Calculated properties

| Compound | Symmetry | Case | Method | Computed band gap [eV] | observed |
|---|---|---|---|---|---|
| HgTe | P3221 | +2% biaxial strain in the (11-20) plane | GLLB-SC | 1.64 | unstrained HgTe (F-43m): band gap 0 eV (a semimetal, at an unstated temperature) |
| Ti2SnO6 | P-31m, No. 162 | - | DD-r²SCANH+SOC | 3.99 | - |
| PbCd5Te5S | R3, No. 146 | - | SOGGA | 0.15 | - |
| Mo3S5Te | P3m1, No. 156 | - | vdW-DF3-opt1 | 0.00 | - |